| Compound | Symmetry | Case | Method | Remark | Result | experiment |
|---|---|---|---|---|---|---|
| ZrP₂O₆S | #122 | - | r2SCAN+rVV10 | - | volume per atom 16.0 Å³ per atom | - |
| HgP₂ | #33 | - | DFT-HSE06 | - | theoretical VBM–CBM gap 1.92 eV | - |
| Sn₃ZrO₈ | #31 | - | DD-r2SCANH with spin-orbit coupling | - | theoretical VBM–CBM gap 4.21 eV | - |
| Al₂MgS₄ | #74 | - | DFT-PBEsol | - | volume per atom 18.4 Å³ per atom | Al2MgS4 (Pnma): volume 19.10 Å³/atom (diffraction) |
| LaMnB4 | Cmmm | (110) surface | DFT-r2SCAN | - | surface energy σ 1.98 J/m^2 | - |
| Ca6BiS2ClF10 | I4mm | - | r2SCAN+rVV10 | - | formation enthalpy -3.61 eV atom⁻¹ | - |
| Ni₃Sb | #221 | - | r2SCAN, at 300 K with vibrations | - | r2SCAN volume at 300 K including vibrational effects 12.76 Å³ per atom | Ni3Sb (Pmmn): volume 13.02 Å³/atom (diffraction) |
| ReTiC₂ | #194 | - | DFT-PBEsol | - | modulus of rigidity 165 GPa; E 426 GPa | - |
| delafossite RhCuO₂ | #166 | temperature: 300 | DFT-HSE06 | - | lattice thermal conductivity (LTC) along the highest-LTC direction, HSE06-BTE, 300 K 116.50 W/mK; HSE06-BTE average κ_lat at 300 K with no isotope scattering 115.04 W/mK; four-phonon scattering fraction for heat-carrying phonons at 300 K (BTE, HSE06) 12.5 %; phonon mean free path at 50% cumulative lattice thermal conductivity at 300 K (BTE, HSE06) 145.9 nm; a-axis lattice thermal conductivity at 300 K (BTE, HSE06) 116.50 W/mK; κ_L along b at 300 K (BTE, HSE06) 116.50 W/mK | - |
| Mn₂NiCdO₆ | #146 | (0001)-oriented surface | DFT-r2SCAN | - | surface energy σ 0.76 J/m^2 | - |
| CrB₂ | #194 | spin-orbit: if heavy | DFT-r2SCAN | - | electrical resistivity of a square nanowire 8 nm wide at 300 K (r2SCAN, with any SOC correction) 22.4 micro-ohm cm | - |
| Al₄Ba₃O₉ | #163 | - | DFT-PBEsol | - | total magnetic moment per atom 0.00 μ_B/atom | - |
| WSc₂C₃ | #12 | (101̄)-oriented surface | DFT-r2SCAN | - | surface energy σ 1.32 J/m^2 | - |
| HfO | #189 | temperature: 300 | Boltzmann equation in PET-MAD, on a structure that the potential relaxed and DFT didn't | without scattering by electrons | lattice thermal conductivity κ_b at 300 K from BTE calculations with an ML potential 39.22 W/mK; lattice thermal conductivity κ_L in the c direction at 300 K from the phonon BTE with a machine learning interatomic potential 50.03 W/mK | - |
| Cr₂Ag₂O₇ | #2 | - | DFT-r2SCAN | - | formation enthalpy -1.38 eV atom⁻¹ | formation enthalpy -1218 kJ/mol, or -1.148 eV/atom (298 K) |
| rutile-type CrO₂ | - | - | DFT-r2SCAN | - | density ρ 4.94 g/cc; energy above the convex hull of competing phases -25 meV/atom; cohesive energy E_c 5.24 eV atom⁻¹; DOS at E_F 0.14 per eV per atom | density 4.89 g/cm³ (tetragonal, 298 K), cohesive energy 5.16 eV per atom |
| Sn₂Na₂Rb₂Sb₂BrCl | #164 | - | HSE06+D3 | - | formation enthalpy -0.99 eV atom⁻¹ | - |
| TaTe | #187 | - | DFT-r2SCAN | - | bulk modulus B 138 GPa | - |
| IrW₂B₆ | #63 | (021)-oriented surface | DFT-r2SCAN | - | surface energy σ 3.00 J/m^2 | - |
| TaSi₂N₄ | #194 | - | DFT-r2SCAN | - | largest atomic magnetic moment 0.28 Bohr magnetons; saturation magnetisation μ_0M_s 0.00 T; ferromagnetic stabilization energy relative to the lowest competing magnetic order -47 meV per magnetic atom | - |
| rock-salt ScSe | #225 | - | DFT-r2SCAN | - | ρ_ph(300 K) along the best-conducting direction (r2SCAN) 66.60 micro-ohm cm; maximum-to-minimum directional resistivity ratio from the r²SCAN functional 1.00; electrical resistivity due to phonon scattering at 77 K, calculated with Ziman's formula and the r2SCAN functional 14.56 micro-ohm cm; phonon-limited temperature coefficient of resistivity α (r2SCAN, 300 K) 0.342 % per K; Drude mean free time of electrons at 300 K from the r2SCAN functional 2.0 fs; ħω_p (r²SCAN) 6.01 eV | - |
| Ca3Sc4O8 | Cmcm | - | DFT-r2SCAN | - | density ρ 3.93 g/cc; energy above the convex hull of competing phases 72 meV/atom; cohesive energy E_c 6.38 eV atom⁻¹; DOS at E_F 0.22 per eV per atom | - |
| Pb₄AsP₃ | #2 | - | r2SCAN+rVV10 | - | lattice thermal conductivity along the most conductive direction at 300 K (BTE, r2SCAN) 1.64 W/mK | - |
| Ag2PdO3 | C2/m | - | DFT-r2SCAN | - | κ_ph,a (300 K, r2SCAN BTE) 2.12 W/mK; lattice thermal conductivity along the b axis at 300 K (BTE, r2SCAN) 6.25 W/mK; c-axis κ_lat at 300 K from first-principles Boltzmann transport (r²SCAN) 2.41 W/mK; phonon mean-free-path at a normalised accumulated thermal conductivity of 0.5 at 300 K (Peierls–Boltzmann equation, r²SCAN) 6.5 nm; average lattice thermal conductivity κ_L at 300 K without isotope scattering (Boltzmann transport equation, r2SCAN) 3.62 W/mK; Γ_4ph/Γ_total of heat-carrying phonons at 300 K (r2SCAN, BTE) 14.7 % | - |
| NaLiMg₂AlP₃O₁₂ | #45 | - | DFT-r2SCAN | - | volume per atom 9.7 Å³ per atom | - |
| YTlS₂ | #164 | - | DFT-r2SCAN | - | density ρ 5.58 g/cc; cohesive energy E_c 4.72 eV atom⁻¹ | - |
| NiW2Se4Cl2 | P-3m1 | (0001) surface | r2SCAN+rVV10 | - | ionization potential 5.40 eV | - |
| CdHgI₄ | #2 | - | TASK | - | theoretical smallest vertical gap minus fundamental gap at the TASK level 0.13 eV | - |
| Sn₂As | #164 | - | r2SCAN+rVV10 | - | current spin polarization (I_maj − I_min)/(I_maj + I_min) 0.00 %; rms Fermi velocity 12.69 10⁵ m/s; smallest principal value of the plasma frequency tensor 8.31 eV; resistivity scaling figure of merit ρ_0 × λ 8.9 10⁻¹⁶ Ω m²; ρ × λ (best axis) 8.1 10⁻¹⁶ Ω m²; product of bulk resistivity and mean free path along the least favourable axis 9.4 10⁻¹⁶ Ω m² | - |
| B₃O₂F₅ | #9 | - | G0W0 from r2SCAN | - | theoretical direct bandgap E_g,dir (G0W0 with SOC) 13.54 eV; theoretical difference between the direct and fundamental band gaps (G0W0+SOC) 0.00 eV | - |
| CsYSnS4 | P-1 | - | HSEsol | - | formation enthalpy -1.41 eV atom⁻¹ | - |
| Ni₅Si₃ | #38 | (100)-oriented surface, non-spin-polarized | DFT-r2SCAN | - | surface energy σ 1.53 J/m^2 | - |